At the r2SCAN level, CsGaS$_{2}$-mC16 (remark: without LO-TO splitting) shows a top zone-centre optical mode of 390 cm^-1. At the SevenNet-0+D3(BJ) (machine-learned potential) level, rhombohedral Br$_{6}$Ga$_{2}$Pb (R3) (under biaxial strain of -1.5% in the (0001) plane) (remark: without LO-TO splitting) shows a top zone-centre optical mode of 261 cm^-1. According to r2SCAN, beta-B2O3 (Cmc21) (remark: without LO-TO splitting) has a top zone-centre optical mode of 1258 cm^-1. According to r2SCAN, trigonal Al$_{2}$BaO$_{9}$Sr$_{2}$Zr (P$\bar{3}$m1) (under biaxial strain of -1% in the (0001) plane) (remark: without LO-TO splitting) has a top zone-centre optical mode of 789 cm^-1. At the HSE06 level, trigonal C$_{4}$Si$_{2}$TiW (P3m1) (remark: without LO-TO splitting) shows a top zone-centre optical mode of 873 cm^-1. At the rVV10 level, rhombohedral SSiTe (R$\bar{3}$m) (under biaxial strain of +0.75% in the (0001) plane) (remark: without LO-TO splitting) shows a top zone-centre optical mode of 389 cm^-1. At the PBEsol level, cubic Ag$_{3}$PSe$_{4}$ (P$\bar{4}$3m) (remark: without LO-TO splitting) shows a top zone-centre optical mode of 347 cm^-1. According to r2SCAN, orthorhombic Al$_{3}$Nb$_{5}$ (Cmmm) (keeping the Nb$_{5}$In$_{3}$ lattice) (remark: without LO-TO splitting) has a top zone-centre optical mode of 270 cm^-1. At the Stillinger-Weber (force field) level, cinnabar-type CdTe (P3121) (+1% uniaxial strain along [1-100]) (remark: without LO-TO splitting) shows a top zone-centre optical mode of 142 cm^-1. Measurements on unstrained CdTe (F-43m) find a highest zone-centre phonon of 141 cm⁻¹ (Raman scattering). At the PBEsol level, hexagonal Pt (P6$_{3}$/mmc) (remark: without LO-TO splitting) shows a top zone-centre optical mode of 190 cm^-1. According to LC-ωPBE, rhombohedral BaBiO$_{6}$SbSr (R3) (remark: without LO-TO splitting) has a top zone-centre optical mode of 756 cm^-1. According to PET-MAD-S 1.6 (machine-learned potential), orthorhombic Cs$_{6}$Fr$_{2}$SeTe$_{3}$ (Fmm2) (remark: without LO-TO splitting) has a top zone-centre optical mode of 110 cm^-1. According to PET-MAD-S 1.6 (machine-learned potential), orthorhombic CLaNi$_{2}$P (Cmcm) (keeping the LaNi$_{2}$PN lattice) (remark: without LO-TO splitting) has a top zone-centre optical mode of 699 cm^-1. According to HSE06, monoclinic Ag$_{2}$Ga$_{2}$SSe$_{3}$ (C2) (under biaxial strain of +0.8% in the (001) plane) (remark: without LO-TO splitting) has a top zone-centre optical mode of 335 cm^-1. According to PET-OMAD-S (machine-learned potential), hexagonal CSi$_{5}$ (P$\bar{6}$m2) (uniaxial strain ∥ [1$\bar{1}$00]: -2%) (remark: without LO-TO splitting) has a top zone-centre optical mode of 724 cm^-1. According to PET-MAD-S 1.6 (machine-learned potential), orthorhombic GeTaTi (Fmmm) (remark: without LO-TO splitting) has a top zone-centre optical mode of 313 cm^-1. According to LDA, tetragonal Hg$_{2}$PbTe$_{4}$Zn (P$\bar{4}$m2) (remark: without LO-TO splitting) has a top zone-centre optical mode of 173 cm^-1. At the r2SCAN+D3(BJ) level, trigonal OSb (P$\bar{3}$m1) (remark: without LO-TO splitting) shows a top zone-centre optical mode of 358 cm^-1. According to r2SCAN, tetragonal HgPtW (P4/nmm) (keeping the WPtAg lattice) (remark: without LO-TO splitting) has a top zone-centre optical mode of 228 cm^-1. According to r2SCAN, rhombohedral Ag$_{3}$Cs$_{3}$Sb$_{2}$ (R$\bar{3}$m) (remark: without LO-TO splitting) has a top zone-centre optical mode of 194 cm^-1. According to EAM (force field), tetragonal Ti$_{2}$W (I4/mmm) (under biaxial strain of -1.5% in the (001) plane) (remark: doubtful: it relaxed to a cell whose proportions differ from the given one's by over 8%; without LO-TO splitting) has a top zone-centre optical mode of 273 cm^-1. At the r2SCAN+D3(BJ)-ATM level, monoclinic HfS$_{2}$ (P2$_{1}$/c) (remark: without LO-TO splitting) shows a top zone-centre optical mode of 408 cm^-1. In experiments on HfS2 (P-3m1), the highest zone-centre phonon is 338 cm⁻¹ (Raman at room temperature). At the r2SCAN level, Sc6P3TeSe2 (C2/m) (remark: without LO-TO splitting) shows a top zone-centre optical mode of 366 cm^-1. According to r2SCAN, rhombohedral Ba$_{2}$I$_{6}$RbTl (R3) (remark: without LO-TO splitting) has a top zone-centre optical mode of 100 cm^-1. According to PET-MAD-S 1.6 (machine-learned potential), trigonal CdS$_{3}$TeZn$_{3}$ (P3m1) (uniaxial strain ∥ [1$\bar{1}$00]: +1.5%) (remark: without LO-TO splitting) has a top zone-centre optical mode of 330 cm^-1. At the PET-OMAD-S (machine-learned potential) level, stannite Cu$_{2}$S$_{4}$SiZn (I$\bar{4}$2m) (remark: without LO-TO splitting) shows a top zone-centre optical mode of 497 cm^-1. At the PBEsol level, orthorhombic AuPd$_{4}$ (Immm) (under biaxial strain of +1.5% in the (010) plane, other dimensions fixed) (remark: without LO-TO splitting) shows a top zone-centre optical mode of 194 cm^-1. According to SevenNet-0 (machine-learned potential), tetragonal B$_{2}$Ir$_{2}$LaN (I4/mmm) (uniaxial strain ∥ [001]: +1.6%, transverse dimensions constant) (remark: without LO-TO splitting) has a top zone-centre optical mode of 710 cm^-1. According to PBEsol, tetragonal Ti$_{3}$W$_{5}$ (I$\bar{4}$m2) (remark: without LO-TO splitting) has a top zone-centre optical mode of 287 cm^-1. According to rVV10, orthorhombic O$_{2}$Te (Pmc2$_{1}$) (remark: without LO-TO splitting) has a top zone-centre optical mode of 731 cm^-1. When O2Te (P43212) is measured, the highest zone-centre phonon is 786 cm⁻¹ (single crystal, 85 K, Raman scattering). At the r2SCAN level, hexagonal F$_{2}$IK (P6$_{3}$/mmc) (under biaxial strain of -3% in the (10$\bar{1}$0) plane) (remark: without LO-TO splitting) shows a top zone-centre optical mode of 477 cm^-1. At the PET-MAD-S 1.6 (machine-learned potential) level, orthorhombic BeCd$_{4}$Te$_{5}$ (Imm2) (remark: without LO-TO splitting) shows a top zone-centre optical mode of 427 cm^-1.